1. NiReF6 in I4/m: r2SCAN+U cell volume per atom 14 Å^3/atom
2. Cu3TiO4 in P-1, triclinic: r2SCAN cell volume per atom 12 Å^3/atom
3. beta-CdC2O4: HSE06 cell volume per atom 12 Å^3/atom; vs experimental value: volume = 11.66 Å³/atom (293 K, diffraction)
4. CaSiO3 in Imma, orthorhombic: r2SCAN cell volume per atom 9 Å^3/atom; vs experimental value: CaSiO3 (P-1): volume = 13.23 Å³/atom (diffraction)
5. Sb2SeS2 in Pnma, orthorhombic: r2SCAN+rVV10 cell volume per atom 26 Å^3/atom
6. spinel Si3N4: PBE cell volume per atom 8 Å^3/atom; vs experimental value: Si3N4 (P63/m): volume = 10.39 Å³/atom (200 K, diffraction)
7. α-NaAlO2: r2SCAN+rVV10 cell volume per atom 9 Å^3/atom
8. ordered NiSn0.25Si0.75 in Pm, monoclinic: r2SCAN cell volume per atom 13 Å^3/atom
9. Ca6MgAg2 in Immm: r2SCAN cell volume per atom 33 Å^3/atom
10. LiFeCl3 in Amm2, orthorhombic: r2SCAN+rVV10 cell volume per atom 20 Å^3/atom
11. Po2S3 in Pnma, orthorhombic: r2SCAN cell volume per atom 28 Å^3/atom
12. CdPdF6 in R-3, rhombohedral: r2SCAN cell volume per atom 14 Å^3/atom; vs experimental value: volume = 13.40 Å³/atom (diffraction)